Task: estimate the PBEsol result for Fe$_{6}$AlCd [P$\bar{4}$m2] (2/2 superlattice).
Answer: volume per atom 12.4 Å³/atom

Q: What does PET-MAD-S 1.6 (machine-learned potential) give for InGa2AsPSb [Pmn21] (2 + 2 superlattice)?
A: The volume per atom is 25.4 Å³/atom.

Q: What does r2SCAN give for BGe2As [I-42d]?
A: The volume per atom is 17.9 Å³/atom.

Q: What does MS0 give for LiAu$_{2}$ [Fd$\bar{3}$m]?
A: The volume per atom is 18.3 Å³/atom.

Q: What does PBEsol give for PbFCl-type NdSF?
A: The volume per atom is 17.2 Å³/atom.
Experimentally, it has a volume of 17.76 Å³/atom (diffraction).

Task: estimate the r2SCAN result for SrNiCu$_{2}$ [R3m].
Answer: volume per atom 19.1 Å³/atom

Q: What does PBEsol give for MnPdAl$_{2}$ [P4/mmm]?
A: The volume per atom is 13.4 Å³/atom.

Task: estimate the r2SCAN result for A15 Mo$_{3}$Ge [Pm$\bar{3}$n].
Answer: volume per atom 15.0 Å³/atom

Task: estimate the r2SCAN result for ScInTeSe [Pm] (1/1 superlattice).
Answer: volume per atom 26.6 Å³/atom

Task: estimate the HSE06 result for Au$_{2}$MnRhS$_{4}$ [P2/c] (2/2 superlattice) (remark: doubtful: the cell isn't fully relaxed).
Answer: volume per atom 18.1 Å³/atom

Q: What does PET-MAD-S 1.6 (machine-learned potential) give for HfSnPb [Amm2] (1/1 superlattice)?
A: The volume per atom is 23.9 Å³/atom.

Task: estimate the PET-OMat-S (machine-learned potential) result for Li$_{2}$LaBiSe$_{4}$ [P2/m].
Answer: volume per atom 25.3 Å³/atom